ordered LiSrSb0.75As0.25 (Pmn21) by HSE06 hybrid DFT → computed lowest direct bandgap 1.29 eV, computed band gap in the presence of spin-orbit coupling 1.14 eV
NaMg2GaTe4 (I-42m) by HSE06 hybrid DFT → computed lowest direct bandgap 2.80 eV, computed band gap in the presence of spin-orbit coupling 2.49 eV
TiWO4 (P21/c) by HSEsol → computed lowest direct bandgap 0.94 eV, crystal density 7.90 g/cm^3
lanthanum yttrium silver fluoride (LaY2Ag3F12) (P-6) by HSE06 hybrid DFT → computed lowest direct bandgap 4.75 eV, computed band gap in the presence of spin-orbit coupling 4.56 eV
LiScTe2 (P-3m1) by r2SCAN meta-GGA → computed lowest direct bandgap 1.54 eV
Lu2MgS4 thiospinel by HSEsol → computed lowest direct bandgap 2.76 eV, crystal density 5.17 g/cm^3, decomposition energy (negative if stable) -2 meV/atom
ordered Sn0.25Ge0.5Si0.25 (I-42d) by HSE06 hybrid DFT → computed lowest direct bandgap 1.05 eV, computed band gap in the presence of spin-orbit coupling 0.87 eV
magnesium telluride (MgTe) (Pnma) by HSE06 hybrid DFT → computed lowest direct bandgap 2.93 eV, computed band gap in the presence of spin-orbit coupling 2.75 eV; vs experiment: MgTe (F-43m): band gap 3.5 eV (quoted in the Experimental column of Table 1); MgTe (zincblende, F-43m): band gap 3.4 eV (direct, low temperature)
Ba3SnSi3Se (Cc) by HSE06 hybrid DFT → computed lowest direct bandgap 0.99 eV, computed band gap in the presence of spin-orbit coupling 0.99 eV
calcium zirconium oxide (Ca2Zr3O8) (R-3m) by HSE06 hybrid DFT → computed lowest direct bandgap 5.58 eV
beryllium cobalt aluminum oxide (BeCoAlO4) (Pnma) by HSE06 hybrid DFT → computed lowest direct bandgap 4.98 eV
Hf2(BO4)(AsO4) (I-4) by HSE06 hybrid DFT → computed lowest direct bandgap 5.22 eV, computed band gap in the presence of spin-orbit coupling 5.13 eV